Task: estimate the DFT (r2SCAN) result for C15 CaAl2(100) (Fd-3m, No. 227).
Answer: surface energy 1.0 J/m²

Experiment gives LiFeO2 (I41/amd) an ordered moment of 4.5 μB (tetragonal, for Fe, 77 K).
Q: What does DFT (r2SCAN) give for gamma-lithium iron(III) oxide?
A: The largest atomic moment is 3.84 μB, the magnetisation is 0.00 T and the lead of parallel spins over the best other order is -234 meV per magnetic atom.

Task: estimate the DFT (r2SCAN) result for MnCo5Ga2 (I4/mmm, No. 139).
Answer: magnetisation μ0M in r2SCAN 1.31 T

Q: What does DFT (r2SCAN) give for AgZn2AlTe4 (I-4, No. 82)?
A: The shear modulus is 21 GPa and the Young's modulus is 55.1 GPa.

Task: estimate the the RPA on formation and cohesion (on r2SCAN's orbitals) result for phosphorus pentaselenide (P2Se5) (Fdd2, No. 43).
Answer: cohesive energy by the RPA 2.66 eV per atom and formation energy by the RPA -0.01 eV per atom

Task: estimate the DFT (r2SCAN) result for V2MnGa (Immm, No. 71).
Answer: energy of formation -0.3 eV per atom

Task: estimate the HISS result for stannite Cu2BeSnSe4 (I-42m).
Answer: computed band gap by HISS 0.98 eV and computed excess of the least direct gap over the band gap by HISS 0.00 eV

Task: estimate the r2SCAN+rVV10 result for lithium orthoborate (Li3BO3) (P2_1/c, No. 14).
Answer: net moment 0.0 μB per atom

Task: estimate the DFT (r2SCAN) result for Zr3Fe8Cu (R3m, No. 160).
Answer: energy of formation -0.1 eV per atom

Task: estimate the DFT (r2SCAN) result for NaSr2AlP3(001) (C2/m, No. 12).
Answer: surface energy 0.8 J/m²

Q: What does derived from DFT (r2SCAN) give for magnesium tin nitride (MgSnN2) (I-42d, No. 122)?
A: The band gap of the r2SCAN run from which G0W0 starts is 1.50 eV.

Task: estimate the r2SCAN+rVV10 result for chalcopyrite silver aluminium telluride.
Answer: bulk modulus 50 GPa

Task: estimate the DFT (r2SCAN) result for Li5TiAs3(10-2) (P2_1/c, No. 14).
Answer: ionization potential 3.9 eV

Q: What does hybrid DFT (HSE06) give for LiFeAlH6 (R3, No. 146)?
A: The computed band gap is 3.2 eV.

Q: What does DFT (r2SCAN) give for chalcopyrite silver indium telluride?
A: The net moment is 0.0 μB per atom.

Q: What does DFT (r2SCAN) give for La2Co3 (Cmce, No. 64)?
A: The shear modulus is 15 GPa and the Young's modulus is 41 GPa.

Task: estimate the r2SCAN+rVV10 result for SrSn3Te4 (R-3m, No. 166).
Answer: bulk modulus 44 GPa

Q: What does PBEsol+DMFT at 600 K with a fixed double counting, paramagnetic give for ZrTi2Ga4 (I4/mmm, No. 139)?
A: The paramagnet's gap by DMFT is 0.0 eV, the mass enhancement by DMFT is 1.20, the electronic heat capacity coefficient γ by DMFT, per formula unit is 14.3 mJ/(mol K²), the instantaneous local moment by DMFT is 1.655 μB and the lasting local moment by DMFT is 0.23 μB.

Q: What does DFT (r2SCAN) give for YMn2Pd9 (P4/mmm, No. 123)?
A: The net moment is 0.0 μB per atom.

Q: What does DFT (r2SCAN) give for HfNb2Mo(114) (Immm, No. 71)?
A: The work function is 3.9 eV.

Experimentally, AgBiP2S6 (P-1) has a band gap of 1.7 eV (powder, 295 K, diffuse reflectance).
Q: What does hybrid DFT (HSE06) give for AgBiP2S6 (P-1, No. 2)?
A: The computed band gap is 1.9 eV.

Task: estimate the r2SCAN+rVV10 result for Ti5Te4(110) (I4/m, No. 87).
Answer: surface energy 0.6 J/m²

Task: estimate the r2SCAN+rVV10 result for Hf2ZrGeO8 (I-42m, No. 121).
Answer: net moment 0.0 μB per atom

Q: What does DFT (r2SCAN) give for Lu3MgCo2 (P4/mmm, No. 123)?
A: The net moment is 0.2 μB per atom.

Q: What does DFT (r2SCAN) give for V2IrC (P6_3/mmc, No. 194)?
A: The net moment is 0.0 μB per atom.

Q: What does HSE06 with spin-orbit coupling give for Hg2GeSiAs4 (I-4, No. 82)?
A: The narrowing of HSE06's band gap by spin-orbit coupling is 0.08 eV.

Q: What does DFT (r2SCAN) give for SrCaAl4O8 (Imm2, No. 44)?
A: The net moment is 0.0 μB per atom.

Task: estimate the r2SCAN+rVV10 result for Bi4SnTe7 (P-3m1, No. 164).
Answer: density 7.42 g/cm³, energy above competing phases 1 meV/atom and cohesive energy 2.87 eV/atom

In the lab, CsCu2Cl3 (Cmcm) shows an optical gap of 4.33 eV (film, 90 K, optical absorption).
Task: estimate the G0W0@HSE06 result for CsCu2Cl3 (Cmcm, No. 63).
Answer: least direct gap by G0W0 from HSE06 3.99 eV and excess of the least direct gap over the band gap by G0W0 from HSE06 0.00 eV

Q: What does DFT (r2SCAN) give for barium disulfide (BaS2) (C2/c, No. 15)?
A: The shear modulus is 14 GPa and the Young's modulus is 38 GPa.

Task: estimate the r2SCAN+U+rVV10 result for nickel tellurite (NiTeO3) (Pnma, No. 62).
Answer: bulk modulus 124 GPa

Task: estimate the DFT (r2SCAN) result for SiSeS (P2_1/c, No. 14).
Answer: net moment 0.0 μB per atom